DFT results

Calculations on cubic CaZrF6 (space group Ia-3) with r2SCAN0 yield a theoretical energy gap of 10.5 eV.
With HSE06, we obtain for InIrS3 (space group Pna21) a theoretical energy gap of 1.6 eV.
With DD-r2SCANH with spin-orbit coupling, we obtain for rhombohedral Sr2TeS (space group R-3m) a theoretical energy gap of 2.9 eV.
Calculations on triclinic RbK2As7 (space group P-1) with DD-RSH-CAM with spin-orbit coupling yield a theoretical energy gap of 2.5 eV.
Calculations on LiBa4SbSe3 (space group P63/mmc) with HSE06 yield a theoretical energy gap of 1.4 eV.
With r2SCAN+rVV10, we obtain for ZnMn2O4 (space group I41/amd) a theoretical energy gap of 1.2 eV. Experiment gives ZnMn2O4 (I41/amd) a band gap of 1.7 eV (spinel, p-type).
Calculations on rhombohedral RbBiF6 (space group R-3) with PBE yield a theoretical energy gap of 2.9 eV.
Calculations on monoclinic Li7Ge2AsO10 (space group C2/m) with HSE06 yield a theoretical energy gap of 5.5 eV.
Calculations on monoclinic Bi3InSn2Se8 (space group C2/m) with HSE06 yield a theoretical energy gap of 0.6 eV.
With GW (G0W0@r2SCAN), we obtain for CsLiPtSe3 (space group P21/m) (start: r²SCAN) a theoretical energy gap of 1.5 eV.
Calculations on trigonal CsCu3S2 (space group P-3m1) with HSE06 yield a theoretical energy gap of 2.7 eV.
Calculations on IO3 (space group P-1) with HSE06 yield a theoretical energy gap of 3.5 eV.
With r²SCAN, we obtain for orthorhombic TmScTeS2 (space group Pmmn) (remark: 4f levels left out) a theoretical energy gap of 1.6 eV.
With HSE06, we obtain for zircon-type LuVO4 (space group I4_1/amd) a theoretical energy gap of 4.5 eV. Experimentally, it has a band gap of 3.8 eV (single crystal).
Calculations on orthorhombic CuBS2 (space group C222) with r2SCANh yield a theoretical energy gap of 2.5 eV. Measurements on CuBS2 (I-42d) find an optical gap of 3.61 eV (at an unstated temperature, by diffuse reflectance, on a powder).
Calculations on orthorhombic As2SeS2 (space group Pmn2_1) with HSE06 yield a theoretical energy gap of 1.5 eV. In the lab, As2SeS2 (amorphous) shows an optical gap of 2.1 eV.
Calculations on tetragonal K10Pd5Cl24 (space group P4mm) with HSEsol yield a theoretical energy gap of 1.9 eV.
With r²SCAN, we obtain for BaSrPI (space group R-3m) a theoretical energy gap of 1.7 eV.
With HSE06, we obtain for orthorhombic Bi2MoO5Br2 (space group Amm2) a theoretical energy gap of 2.6 eV.
Calculations on CuMnF6 (space group Imma) with r²SCAN yield a theoretical energy gap of 0.5 eV.
With HSE06, we obtain for HfO2 (space group P-43m) a theoretical energy gap of 6.0 eV. Measurements on HfO2 (monoclinic, P21/c) find a band gap of 5.7 eV.
With HSE06, we obtain for rhombohedral Cs3Au3SbAs (space group R3m) a theoretical energy gap of 1.8 eV.
Calculations on monoclinic HgPtF6 (space group C2/m) with HSE06 yield a theoretical energy gap of 3.5 eV.
With r²SCAN, we obtain for orthorhombic TlAuF4 (space group Immm) a theoretical energy gap of 2.5 eV.